Simulation summary

Hf4PtZn (#123) by r2SCAN => density of states within about 0.2 eV of the Fermi energy 0.590 states/eV per atom, intraband plasma frequency ωp (isotropic average) 3.852 eV, Drude ħω_p (ab-plane component) 4.084 eV, intraband plasma energy for polarisation parallel to the c axis 3.342 eV, mean ρ0 × λ over crystal directions 15.50 10⁻¹⁶ Ω m², basal-plane resistivity scaling figure of merit (ρ0λ) 14.00 10⁻¹⁶ Ω m²
In8PAs6Sb (#160) by r2SCAN => volume per atom 29 Å^3/atom
MoWSi4 (Cmmm) by PET-MAD-S 1.6 (machine-learned potential) => bulk modulus 197 GPa
PtTe2 (#139) by r²SCAN+rVV10 => density of states within about 0.2 eV of the Fermi energy 0.612 states/eV per atom
Li4CuNCl2 (Immm) by DD-PBE0 => calculated smallest direct gap 3.269 eV
pyrochlore Lu2Ge2O7 by PBEsol => lowest optical phonon frequency at Γ (imaginary shown as negative) 52.99 cm⁻¹, ⟨ε∞⟩ 4.491, isotropically averaged refractive index n(λ → ∞) 2.119, ne − no 0.000
β-MoNi4 by HSE12 => volume per atom 11 Å^3/atom; vs expt.: volume 11.66 Å³/atom (diffraction)
RbKPdH2 (I4mm) by PET-OMAD-S (machine-learned potential) => heat of formation -0.2 eV per atom
LuCoC2 (Amm2), +1.5% shear strain between [001] and [010] by HSE06 (remark: doubtful) => average vF 2.640 10⁵ m/s
MgMnPd4Au2N2 (#139) by PET-OMat-S (machine-learned potential) (remark: not the ground state; without LO-TO splitting) => highest-frequency Γ mode without LO–TO splitting 604 cm⁻¹
Mg2ZrO4 (#74) by r²SCAN+D3(BJ)-ATM => conduction-band effective mass 1.20 m_e
CuSnBiTe (#160) by MS-PBEl => calculated band gap 0.0 eV
Y3HfAl8 (#156), lattice fixed to that of Sc3HfAl8 by r2SCAN => room-temperature resistivity 28 uOhm cm
InGa5BP7 (#160) by PBEsol => bulk modulus 86 GPa
Ba2HfSe4 (#139) by r2SCAN (remark: without LO-TO splitting) => highest-frequency Γ mode without LO–TO splitting 233 cm⁻¹
PbGeSi3 (#160) by PET-MAD-S 1.6 (machine-learned potential) => bulk modulus 64 GPa